Calculated properties

DFT (r2SCAN) predicts that Mg2MnIBr5 (Cm) (spins ferromagnetic) has a net magnetic moment of 0.6 μB per atom.

vdW-DF2 predicts that CoFeTi2 (P4/mmm, No. 123) has a net magnetic moment of 0.2 μB per atom.

DFT (PBEsol) gives Fe5Pt3 (I-4m2, No. 119) (pressurized to 1.5 GPa) a net magnetic moment of 1.8 μB per atom.

DFT (PBEsol) predicts that NiO4W (P2/c, No. 13) ((010)-plane biaxial strain: +2%, cell clamped out of plane) has a net magnetic moment of 0.3 μB per atom.

r2SCAN-L predicts that cubic BaO3V has a net magnetic moment of 0.2 μB per atom.

WC predicts that CrPRu (Pnma, No. 62) (pressurized to 7.5 GPa) has a net magnetic moment of 0.0 μB per atom.

DFT-LDA gives AgAu3Cr2Pd2 (Fmmm, No. 69) a net magnetic moment of 1.0 μB per atom.

DFT (r2SCAN) predicts that BFeY (P4/nmm, No. 129) (pressurized to 4 GPa) (remark: doubtful: it relaxed to a cell whose proportions differ from the given one's by over 8%) has a net magnetic moment of 0.5 μB per atom.

DFT (PBEsol) predicts that CrPd6Rh (P4/mmm, No. 123) ((110) biaxial strain, ε = -1%) (remark: doubtful) has a net magnetic moment of 0.0 μB per atom.

In experiments on unstrained Ba3CoNb2O9 (P-3m1), the saturation moment per atom is 0.1 μB (powder, in a saturating field, 0.5 K, SQUID magnetometry). DFT (r2SCAN) gives 1:2 ordered perovskite Ba3CoNb2O9 (shear strain of +4.5% between the [0001] and [11-20] directions) a net magnetic moment of 0.2 μB per atom.

WC predicts that MnPt6In (P4/mmm) has a net magnetic moment of 0.5 μB per atom.

HISS gives CoRh6Pt (P4/mmm) a net magnetic moment of 0.5 μB per atom.

HISS gives IrMn (P4/mmm) (+0.5% biaxial strain in the (001) plane) a net magnetic moment of 0.0 μB per atom.

DFT (PBEsol) gives Ba6Re2N6O (R-3) (remark: doubtful) a net magnetic moment of 0.1 μB per atom.

DFT (PBEsol) predicts that Co3Mn3Ni2Pt2 (P4mm, No. 99) has a net magnetic moment of 1.4 μB per atom.

DFT (PBEsol) gives Mg2MnN3 (P-1, No. 2) (-3% axial strain in the [001] direction) a net magnetic moment of 0.0 μB per atom.